{"formula": "Zr2HfS6", "case": "2D form, uniaxial ΔL/L0 = +0.75% along the in-plane direction orthogonal to a shortest lattice vector", "xc": "DFT-PBEsol", "a-axis length [Å]": 3.615, "b-axis lattice constant [Å]": 18.94, "mean nearest-neighbour distance [Å]": 2.538, "thickness between the outermost atoms [Å]": 2.898, "distance from hafnium to the closest atom in its first coordination shell [Å]": 2.530, "distance from Hf to its farthest first-shell neighbor [Å]": 2.531}
{"formula": "B2NAs", "sg": "Pmm2", "xc": "rev-vdW-DF2", "a-axis length [Å]": 2.911, "lattice parameter c [Å]": 5.214, "density [g cm⁻³]": 3.384, "mean nearest-neighbour distance [Å]": 1.589}
{"formula": "TaNbCo6", "sg": "P4/mmm", "case": "+4.5% uniaxial strain along [001]", "xc": "DFT-PBEsol", "a-axis length [Å]": 3.538, "lattice parameter c [Å]": 7.493, "density [g cm⁻³]": 11.11, "mean nearest-neighbour distance [Å]": 2.501, "distance from niobium to the closest atom in its first coordination shell [Å]": 2.501, "distance from Nb to its farthest first-shell neighbor [Å]": 2.575}
{"formula": "ordered Cs0.75Rb0.25", "sg": "Fm-3m, No. 225", "case": "+2% biaxial strain parallel to (111)", "xc": "DFT-PBEsol", "a-axis length [Å]": 11.89, "density [g cm⁻³]": 1.915, "mean nearest-neighbour distance [Å]": 5.051, "distance from cesium to the closest atom in its first coordination shell [Å]": 5.047, "distance from Cs to its farthest first-shell neighbor [Å]": 5.181, "εzz (z normal to the (111) plane) [%]": -0.711}
{"formula": "Ho2Co6As5", "sg": "I4/mmm", "xc": "DFT-PBE", "a-axis length [Å]": 3.937, "lattice parameter c [Å]": 25.35}
{"formula": "KBTe2", "sg": "Cm, No. 8", "case": "under 5 GPa pressure", "xc": "DFT-PBEsol", "a-axis length [Å]": 11.49, "b-axis lattice constant [Å]": 3.453, "lattice parameter c [Å]": 6.002, "density [g cm⁻³]": 5.042, "mean nearest-neighbour distance [Å]": 2.354, "average distance from the Te site to the atoms in its nearest-neighbour shell [Å]": 2.144}
{"formula": "YNi9In2", "sg": "P4/mbm", "xc": "DFT-PBE", "a-axis length [Å]": 8.220, "lattice parameter c [Å]": 4.836, "experiment": "a = 8.222, c = 4.827 Å (YNi9In2 type)"}
{"formula": "Pd3Pb2Ge", "sg": "R-3m, No. 166", "xc": "DFT-PBE", "a-axis length [Å]": 5.812, "lattice parameter c [Å]": 12.10, "density [g cm⁻³]": 11.35, "mean nearest-neighbour distance [Å]": 2.747}
{"formula": "MoCrTaC3", "sg": "P3m1, No. 156", "case": "-1% biaxial strain parallel to (0001)", "xc": "DFT-PBE", "a-axis length [Å]": 3.062, "lattice parameter c [Å]": 7.415, "density [g cm⁻³]": 10.06, "mean nearest-neighbour distance [Å]": 2.140, "distance from molybdenum to the closest atom in its first coordination shell [Å]": 2.181, "distance from Mo to its farthest first-shell neighbor [Å]": 2.181}
{"formula": "alpha-GeTe", "sg": "R3m", "case": "+2.4% uniaxial strain along [0001]", "xc": "DFT-PBEsol", "a-axis length [Å]": 4.143, "lattice parameter c [Å]": 10.74, "density [g cm⁻³]": 6.250, "mean nearest-neighbour distance [Å]": 2.821, "distance from germanium to the closest atom in its first coordination shell [Å]": 2.821, "distance from Ge to its farthest first-shell neighbor [Å]": 3.172, "experiment": "unstrained GeTe (R3m): a = 4.163 Å (powder X-ray diffraction), density 6.14 g/cm³"}
{"formula": "VCs2Cl3Br3", "sg": "R3m, No. 160", "case": "under 3 GPa pressure", "xc": "DFT-PBEsol", "a-axis length [Å]": 6.973, "lattice parameter c [Å]": 16.98, "density [g cm⁻³]": 4.618, "mean nearest-neighbour distance [Å]": 2.605, "mean bond length between the V site and its 6 nearest neighbours [Å]": 2.370}
{"formula": "ordered GeS0.25Se0.5Te0.25", "sg": "Pm, No. 6", "case": "-0.75% axial strain in the [010] direction", "xc": "rev-vdW-DF2", "a-axis length [Å]": 4.500, "b-axis lattice constant [Å]": 3.890, "lattice parameter c [Å]": 11.01, "density [g cm⁻³]": 5.242, "mean nearest-neighbour distance [Å]": 2.562, "distance from sulfur to the closest atom in its first coordination shell [Å]": 2.438}
{"formula": "VTaO5", "sg": "Cmcm, No. 63", "case": "under 6 GPa pressure", "xc": "DFT-r2SCAN", "a-axis length [Å]": 6.851, "b-axis lattice constant [Å]": 8.628, "lattice parameter c [Å]": 6.947, "density [g cm⁻³]": 5.045, "mean nearest-neighbour distance [Å]": 1.787}
{"formula": "CdScInO4", "sg": "R3m", "case": "+3% uniaxial strain along [0001]", "xc": "DFT-PBE", "a-axis length [Å]": 3.463, "lattice parameter c [Å]": 29.04, "density [g cm⁻³]": 5.552, "mean nearest-neighbour distance [Å]": 2.149, "distance from cadmium to the closest atom in its first coordination shell [Å]": 2.220, "distance from Cd to its farthest first-shell neighbor [Å]": 2.229}
{"formula": "Ta2O5", "sg": "Pmmn", "case": "+0.75% uniaxial strain along [010]", "xc": "DFT-PBE", "a-axis length [Å]": 3.855, "b-axis lattice constant [Å]": 13.22, "lattice parameter c [Å]": 3.900, "density [g cm⁻³]": 7.380, "mean nearest-neighbour distance [Å]": 1.929, "distance from tantalum to the closest atom in its first coordination shell [Å]": 1.894, "experiment": "unstrained Ta2O5 (β, orthorhombic): density 8.18 g/cm³"}
{"formula": "ordered Sn0.25Si0.75", "sg": "P3m1, No. 156", "case": "+1.2% axial strain in the [1-100] direction", "xc": "DFT-r2SCAN", "a-axis length [Å]": 4.058, "lattice parameter c [Å]": 6.678, "density [g cm⁻³]": 3.566, "mean nearest-neighbour distance [Å]": 2.424, "distance from tin to the closest atom in its first coordination shell [Å]": 2.531, "distance from Sn to its farthest first-shell neighbor [Å]": 2.608}
{"formula": "VSSe", "sg": "P-6m2, No. 187", "case": "ferromagnetic order", "xc": "PBE+D3(BJ)", "a-axis length [Å]": 3.216, "lattice parameter c [Å]": 11.90, "density [g cm⁻³]": 5.049, "mean nearest-neighbour distance [Å]": 2.413}
{"formula": "Co2Rb2As2O7", "sg": "Imm2, No. 44", "xc": "PBE+U", "a-axis length [Å]": 5.652, "b-axis lattice constant [Å]": 9.613, "lattice parameter c [Å]": 9.395}
{"formula": "ordered Zr0.5Ti0.5Ge2O6", "sg": "C2, No. 5", "xc": "DFT-PBE", "a-axis length [Å]": 10.33, "b-axis lattice constant [Å]": 9.200, "lattice parameter c [Å]": 5.689, "density [g cm⁻³]": 4.059, "mean nearest-neighbour distance [Å]": 1.792, "angle β between the conventional lattice vectors a and c [deg]": 109.8}
{"formula": "Ge3BiGaTe6", "sg": "R3m, No. 160", "xc": "rev-vdW-DF2", "a-axis length [Å]": 4.195, "lattice parameter c [Å]": 62.42, "density [g cm⁻³]": 6.608, "mean nearest-neighbour distance [Å]": 2.895, "distance from germanium to the closest atom in its first coordination shell [Å]": 2.823, "distance from Ge to its farthest first-shell neighbor [Å]": 3.180}
{"formula": "InSc3YN5", "sg": "Imm2, No. 44", "xc": "DFT-r2SCAN", "a-axis length [Å]": 3.269, "b-axis lattice constant [Å]": 4.632, "lattice parameter c [Å]": 16.34, "density [g cm⁻³]": 5.486, "mean nearest-neighbour distance [Å]": 2.275}
{"formula": "HfAg5", "sg": "F-43m", "case": "at 10 GPa", "xc": "DFT-PBE", "a-axis length [Å]": 7.464, "density [g cm⁻³]": 11.47, "mean nearest-neighbour distance [Å]": 2.789, "average distance from the Ag site to the atoms in its nearest-neighbour shell [Å]": 2.835}
{"formula": "Pt3HfSi4", "sg": "Pm, No. 6", "case": "+0.8% axial strain in the [100] direction", "xc": "DFT-r2SCAN", "a-axis length [Å]": 5.709, "b-axis lattice constant [Å]": 3.626, "lattice parameter c [Å]": 6.213, "density [g cm⁻³]": 11.31, "mean nearest-neighbour distance [Å]": 2.469, "distance from silicon to the closest atom in its first coordination shell [Å]": 2.416}
{"formula": "ordered In0.5Ga0.5Se", "case": "2D form", "xc": "DFT-r2SCAN", "a-axis length [Å]": 3.894, "mean nearest-neighbour distance [Å]": 2.562, "thickness between the outermost atoms [Å]": 5.070}
{"formula": "Sn2CuPt", "sg": "P-3m1, No. 164", "case": "+2% biaxial strain parallel to (0001)", "xc": "DFT (LDA)", "a-axis length [Å]": 4.149, "lattice parameter c [Å]": 5.112, "density [g cm⁻³]": 10.81, "mean nearest-neighbour distance [Å]": 2.634, "distance from tin to the closest atom in its first coordination shell [Å]": 2.712, "distance from Sn to its farthest first-shell neighbor [Å]": 2.718}
{"formula": "ordered In0.2Ga0.4Al0.4As", "sg": "Cm, No. 8", "xc": "DFT-r2SCAN", "a-axis length [Å]": 13.48, "b-axis lattice constant [Å]": 4.069, "lattice parameter c [Å]": 9.977, "density [g cm⁻³]": 4.755, "mean nearest-neighbour distance [Å]": 2.470, "angle β between the conventional lattice vectors a and c [deg]": 119.4}
{"formula": "SnSi3O8", "sg": "C2", "case": "+3% biaxial strain in the (001) plane", "xc": "DFT-PBEsol", "a-axis length [Å]": 7.434, "b-axis lattice constant [Å]": 7.394, "lattice parameter c [Å]": 7.242, "density [g cm⁻³]": 2.761, "mean nearest-neighbour distance [Å]": 1.650, "distance from oxygen to the closest atom in its first coordination shell [Å]": 1.616}
{"formula": "AgW4", "sg": "Fmmm, No. 69", "case": "+2.4% biaxial strain parallel to (001)", "xc": "DFT-PBE", "a-axis length [Å]": 3.256, "b-axis lattice constant [Å]": 4.581, "lattice parameter c [Å]": 22.66, "density [g cm⁻³]": 16.57, "mean nearest-neighbour distance [Å]": 2.735, "distance from silver to the closest atom in its first coordination shell [Å]": 2.810}
{"formula": "InAlAsBi", "sg": "Pmm2", "case": "-2% biaxial strain in the (100) plane", "xc": "DFT-PBEsol", "a-axis length [Å]": 4.411, "b-axis lattice constant [Å]": 4.324, "lattice parameter c [Å]": 6.098, "density [g cm⁻³]": 6.078, "mean nearest-neighbour distance [Å]": 2.593, "distance from arsenic to the closest atom in its first coordination shell [Å]": 2.525}
{"formula": "Si2CN4", "sg": "Aea2, No. 41", "xc": "DFT-PBE", "a-axis length [Å]": 5.528, "b-axis lattice constant [Å]": 14.01, "lattice parameter c [Å]": 4.896, "density [g cm⁻³]": 2.176, "mean nearest-neighbour distance [Å]": 1.500, "distance from carbon to the closest atom in its first coordination shell [Å]": 1.211, "experiment": "a = 5.44, b = 13.58, c = 4.81 Å (powder, diffraction, on the paper's own axes)"}
{"formula": "VGaAg2Te4", "sg": "I-4, No. 82", "case": "+3% axial strain in the [001] direction", "xc": "DFT (LDA)", "a-axis length [Å]": 6.072, "lattice parameter c [Å]": 12.48, "density [g cm⁻³]": 6.111, "mean nearest-neighbour distance [Å]": 2.617, "distance from vanadium to the closest atom in its first coordination shell [Å]": 2.578, "distance from V to its farthest first-shell neighbor [Å]": 2.578}
{"formula": "ordered Ca0.5Sr0.5TiO3", "sg": "P4/mmm, No. 123", "xc": "DFT-PBEsol", "a-axis length [Å]": 5.479, "lattice parameter c [Å]": 3.873, "density [g cm⁻³]": 4.562, "mean nearest-neighbour distance [Å]": 2.096}